- ZnSiO3 (space group R32): GW (G0W0@PBE) calculated VBM–CBM gap 5.51 eV
- Ga4SeS3 (space group P3m1), -1.6% (0001) biaxial strain: PBE+D3(BJ) average electron effective mass 0.60 mₑ
- Cu2TiO4 (space group Fd-3m), pressure: 10 GPa: PBEsol+U total magnetic moment per atom 0.29 μB/atom
- CdZn9 (space group Amm2), pressure: 2.5 GPa: r2SCAN volume per atom 14.6 A^3/atom
- fcc W: r2SCAN density of states N(E) averaged over approximately EF ± 0.2 eV 1.231 states/eV per atom, ⟨vF⟩ 4.745 10⁵ m/s
- Ca3GeO (space group Pm-3m), on the lattice of Ca3PbO: MACE-MPA-0 (machine-learned potential) lowest optical-branch frequency at the BZ center (negative for an imaginary mode) 92.67 1/cm
- Ba2LaNbO6 (space group C2/m): HSE06@PBE calculated Eg^dir 5.137 eV
- GeTi3O8 (space group P-4m2): PBEsol ρ 4.248 g/cm3, mean distance to the closest neighbouring atom 1.910 angstrom, unit-cell parameter a 3.733 angstrom, unit-cell parameter c 9.655 angstrom, mean distance between the germanium site and the 6 closest atoms 1.904 angstrom
- YGa2N3 (space group P3m1): MACE-MPA-0+D3(BJ) (machine-learned potential) lowest optical-branch frequency at the BZ center (negative for an imaginary mode) -34.54 1/cm
- 1T-TiSe2 (space group P-3m1): LDA density of states N(E) averaged over approximately EF ± 0.2 eV 0.329 states/eV per atom, ⟨vF⟩ 4.255 10⁵ m/s
- TiO2 (space group Fd-3m), +1.5% (001) biaxial strain: LDA energy difference ΔE with respect to the unstrained lattice 2.008 meV per atom, average in-plane normal stress (+ tensile, − compressive) 0.943 GPa
- MnFePtPd (space group Cmmm), +2% biaxial strain in the (001) plane: WC total magnetic moment per atom 1.81 μB/atom
- HfZrTa2Se8 (space group P2/m): PBE+D3(BJ) calculated VBM–CBM gap 0.00 eV
- NaY2CuS4 (space group Cmcm): PET-MAD-S 1.6 (machine-learned potential) bulk modulus B0 55 GPa
- double perovskite Ba2CoMoO6, -2% (001) biaxial strain: r2SCAN (remark: doubtful: the cells may differ in a second way, such as a distortion that only some of them made, so their differences needn't come from the stated change) volume per atom 13.1 A^3/atom; vs experiment: unstrained Ba2CoMoO6 (Fm-3m): volume = 13.22 Å³/atom (diffraction)
- Al4AsPN2 (space group P-42m): vdW-DF-cx volume per atom 15.6 A^3/atom